Computed values

compound	space group	case	functional	remark	result	experiment
Ti4MoCo3	P4/mmm	(110) surface, 6.4 Å film	r2SCAN+rVV10	-	work function 4.39 eV	-
rhombohedral SrZnO₂(112̄0) slab	R3̄m	film thickness 5.7 Å	vdW-DF-cx	-	calculated smallest direct gap 2.323 eV	SrZnO2 (Pnma): band gap = 3.95 eV (nanostructure, optical absorption edge)
cubic NiZnAs	F4̄3m	Pd(Ni) defect, 1 in every 8 substituted	TM	-	density of states within about 0.4 eV of the Fermi level 0.405 states/eV per atom	-
rock-salt InAs	Fm-3m	neutral As vacancy, 32-atom cell	DFT-HSE06	-	density of states within about 0.4 eV of the Fermi level 0.377 states/eV per atom	-
tetragonal InTe	I4/mcm	Al(In) defect (4-fold site), 1 in every 16 substituted	mBJ	-	calculated widest gap near the Fermi level 0.253 eV; calculated gap between filled and empty levels 0.253 eV	undoped InTe (tetragonal TlSe-type, I4/mcm): band gap = 0.4 eV (77 K, scanning tunnelling spectroscopy)
orthorhombic ZrMoGe(100) slab	Pnma	film thickness 3.5 Å	DFT-PBEsol	-	density of states within about 0.2 eV of the Fermi level 1.036 states/eV per atom	-
M-YNbO₄	-	Rh(Nb) defect, 1 in every 4 substituted	DFT-HSE06	-	calculated gap between filled and empty levels 1.734 eV; net spin moment of the cell 2 μB; largest spin moment on one atom 0.940 μB	-
rhombohedral SrSi₂	R3̄m	neutral Hᵢ defect, in the silicon-rich limit, using a cell of 24 atoms	mBEEF	doubtful: it includes the strain energy of another functional's geometry	defect formation energy 0.24 eV	-
monoclinic ordered W₀.₂₅Mo₀.₇₅Se₁.₅Te₀.₅	Cm	neutral V(Se) defect (site 6 of 6), 24 atoms per supercell	DFT-HSE06	-	calculated widest gap near the Fermi level 0.700 eV; calculated gap between filled and empty levels 0.700 eV	-
trigonal TiMo₃Se₄Te₄	P3m1	neutral V(Mo) defect (site 2 of 3), 36 atoms per supercell	SOGGA	-	largest spin moment on one atom 0.000 μB	-
tetragonal La₄Ag₃Zn	P4/mmm	In(Zn) defect, 1 in every 4 substituted	r2SCAN+SOC	-	density of states within about 0.4 eV of the Fermi level 0.954 states/eV per atom	-
tetragonal Co₂NiCu(100) slab	I4̄m2	film thickness 5.3 Å	DFT-PBEsol	-	surface energy 2.60 J/m²	-
tetragonal CaMg₆Y	P4/mmm	neutral Y(Mg) defect (site 2 of 2), 32 atoms per supercell	DFT-r2SCAN	-	mean outward shift of the defect site's first shell of neighbours 0.045 Å; largest shift of a host atom 0.083 Å	-
Ag2Zn2TeO6	C2/m	(010) surface, 13.8 Å film	r2SCAN+D3(BJ)	-	ionization potential 5.25 eV	-
Ta₅W₄Ru	-	(110) thin film, t ≈ 9 Å, outermost Ru atoms replaced with Cu	HSEsol	-	work function 4.93 eV	-
tetragonal ZrIn₃	I4/mmm	-	DFT-HSE06	-	calculated band gap 0.00 eV	-
tetragonal Mg₂HfIn	P4/mmm	Zr(Hf) defect, 1 in every 8 substituted	DFT-PBEsol	-	density of states within about 0.4 eV of the Fermi level 0.453 states/eV per atom	-
monoclinic Ta₁₀W(100) slab	C2/m	film thickness 11.7 Å	DFT-r2SCAN	-	mean distance to the nearest neighbour 2.721 Å; distance between the film's outermost nuclei 10.84 Å; shortest distance between two atoms 2.607 Å	-
Ag3InTiSe4	P-43m	-	MACE-MPA-0 (machine-learned potential)	-	volume 29.4 Å³ per atom	-
orthorhombic CaMg₅ZnCu	Imm2	-	DFT-r2SCAN	doubtful: the cell and its end members may not have kept one structure	energy of mixing from CaMg5Cu2 and CaMg5Zn2 in the Immm structure 3.212 meV/atom	-
orthorhombic Ca₂MnNi₄Ge₃	C222	Y(Ca) defect, 1 in every 6 substituted	DFT-PBEsol	not the ground state	density of states within about 0.4 eV of the Fermi level 0.716 states/eV per atom; spin polarisation near the Fermi level -5.02 %; net spin moment of the cell 10.86 μB; largest spin moment on one atom 3.302 μB	-
rhombohedral Ni₂Sn₃	R3̄c	-	EV93	-	density of states within about 0.2 eV of the Fermi level 0.475 states/eV per atom	-
Fe4CoNi11	P4/mmm	Pd substituting for Ni (site 1 of 4), 9.09% Pd	DFT (LDA)	-	density of states within about 0.4 eV of the Fermi level 0.987 states/eV per atom; spin polarisation near the Fermi level -52.55 %; net spin moment of the cell 19.04 μB; largest spin moment on one atom 2.800 μB	-
Lu4Te3S2O2	C2	-	DFT-r2SCAN	doubtful: the cell and its end members may not have kept one structure	energy of mixing from Lu4Te3S4 and Lu4Te3O4 in the C2/m structure 125.4 meV/atom	-